Simulation summary

MgZr2O5 in Cmcm | r2SCAN | theoretical least direct gap 5.01 eV
A7 P | r2SCAN+rVV10 | density 3.26 g/cm³ | energy above competing phases 59 meV/atom | cohesive energy 3.49 eV/atom | states at Fermi level 0.13 per eV per atom; vs measured: P (phase not stated): cohesive energy = 315 kJ/mol (heat of atomization); P (α white, I-43m): density = 1.83 g/cm³ (293 K)
Ca3Pd2As3 in Cmcm, NM calculation | r2SCAN | density 5.31 g/cm³ | cohesive energy 3.98 eV/atom | states at Fermi level 0.287 per eV per atom
SrCaGe in Pnma | HSEsol | volume 29.9 Å³/atom; vs measured: volume = 30.77 Å³/atom (diffraction)
Ni7Pt in Fm-3m | r2SCAN, with independent particles | film's extinction coefficient k at 365 nm 3.00 | film's refractive index n at 365 nm 1.34
LiTi2S4 (20-1) in C2/m | r2SCAN+rVV10 | surface energy 0.57 J/m2
Sr2La2O5 in Cmce | HSE06 | volume 15.9 Å³/atom
Ti4GeN2 in Cmcm | PBEsol | net magnetic moment 0.00 μB/atom